At the r2SCAN meta-GGA level, a (11-20) slab of InGa<sub>2</sub>P<sub>3</sub> (P3m1, trigonal) (7.9 Å slab) shows a calculated smallest direct gap of 1.871 eV.
At the DFT-LDA level, a (001) slab of MoSi2-type Ti<sub>2</sub>Zn (10.7 Å slab) (remark: doubtful: it includes the strain energy of another functional's geometry) shows a surface energy of 2.63 J/m2.
At the DFT (PBEsol) level, a (001)-cut slab of LaC<sub>2</sub> (approximately 13 Å thick, with I on the outermost C sites) shows a work function of 2.86 eV.
According to GLLB-SC, a sheet of LiOH (P4/nmm) (3 layers) has a calculated smallest direct gap of 8.495 eV.
According to rev-vdW-DF2, a 2D sheet of ordered W<sub>0.5</sub>Mo<sub>0.5</sub>O<sub>3</sub> (Pm, monoclinic) (1-layer slab) has a cleavage energy of 0.30 J/m2.
According to DFT-LDA, a neutral vacancy on the Y sublattice (VY) in Y<sub>2</sub>O<sub>3</sub> (P6/mmm, hexagonal) (cell size N<sub>atoms</sub> = 30) has a net spin moment of the cell of 2.942 μB and a largest spin moment on one atom of 0.217 μB.
According to PBE+D3(BJ), a 2D sheet of BeSiCTe (R3m, rhombohedral) (4 monolayers) has a mean distance to the nearest neighbour of 2.020 Å, a height between the outermost atoms of 22.36 Å and a mean spacing of the layers of 6.286 Å.
At the DFT (PBEsol) level, a neutral La self-interstitial (La<sub>i</sub>) in LaYNb<sub>2</sub>O<sub>8</sub> (C2, monoclinic) (cell size N<sub>atoms</sub> = 24) (remark: doubtful) shows a net spin moment of the cell of 0.412 μB and a largest spin moment on one atom of 0.097 μB.
At the DFT (PBE) level, ordered TiSi<sub>0.75</sub>Ge<sub>0.25</sub> (Fmmm, orthorhombic) shows a density of states within about 0.4 eV of the Fermi level of 0.626 states/eV per atom.
At the DFT-LDA level, a 2D sheet of Hf<sub>2</sub>VSe<sub>6</sub> (remark: doubtful: it includes the strain energy of another functional's geometry) shows a formation energy of -1.02 eV/atom.
At the DFT (PBE) level, Au (Fm-3m) shows a volume of 18.0 Å³/atom. Experimentally, it has a volume of 16.88 Å³/atom (293 K, diffraction).
At the EAM (force field) level, TiCuAl<sub>4</sub> (P4/nmm, tetragonal) (remark: doubtful: it relaxed to a cell whose proportions differ from the given one's by over 8%) shows a volume of 19.0 Å³/atom.
According to DFT-LDA, a neutral vacancy on the N sublattice (VN) (site 2 of 2) in phenacite-type Ge<sub>3</sub>N<sub>4</sub> (cell size N<sub>atoms</sub> = 28) (remark: doubtful) has a net spin moment of the cell of 0.444 μB and a largest spin moment on one atom of 0.053 μB.
According to DFT (PBEsol), a (001) slab of ordered Si<sub>0.5</sub>Ge<sub>0.5</sub> (Pmma, orthorhombic) (16.8-Å-thick slab passivated with hydrogen) has an ionization energy of 4.61 eV.
According to revPBE, Na<sub>2</sub>CuAgCo<sub>4</sub>O<sub>8</sub> (P-1, triclinic) (remark: doubtful) has a hole mass (harmonic mean over directions) of 4.103 m_e.
At the r2SCAN meta-GGA level, Mo<sub>6</sub>AlPt (Pm-3, cubic) shows a density of states within about 0.4 eV of the Fermi level of 0.614 states/eV per atom.
According to DFT (PBE), Hf<sub>2</sub>TiC<sub>3</sub> (Immm, orthorhombic) has a density of states within about 0.2 eV of the Fermi level of 0.144 states/eV per atom.
According to DFT (PBEsol), a (010) slab of TiMo<sub>2</sub> (P2<sub>1</sub>/m, monoclinic) (4.4 Å slab) has a surface energy of 2.74 J/m2.
According to r2SCAN meta-GGA, a neutral C interstitial in Ta2WMoP4 (Amm2) (24-atom cell, from the pure elements) has a formation energy of 3.57 eV.
According to DFT-LDA, the (100) surface of Si2CN4 (Aea2) (8.3 Å film) (remark: doubtful: it includes the strain energy of another functional's geometry) has a surface energy of 1.50 J/m2.
According to LDA (VWN), a 2D sheet of VAsBr (P3m1, trigonal) (2 monolayers) has a net magnetic moment of 0.00 μB/atom.
At the DFT (PBE) level, a (11-20) slab of AgCuBr<sub>2</sub> (P3m1, trigonal) (8.3 Å slab) shows a surface energy of 0.01 J/m2.
At the r2SCAN meta-GGA level, a (11-20) slab of SnSi<sub>5</sub> (P3m1, trigonal) (4.0-Å-thick slab passivated with hydrogen) shows a calculated band gap of 2.31 eV.
According to DFT (PBEsol), a (100) slab of CaC2-type LuC<sub>2</sub> (5.3 Å slab) has a surface energy of 1.50 J/m2.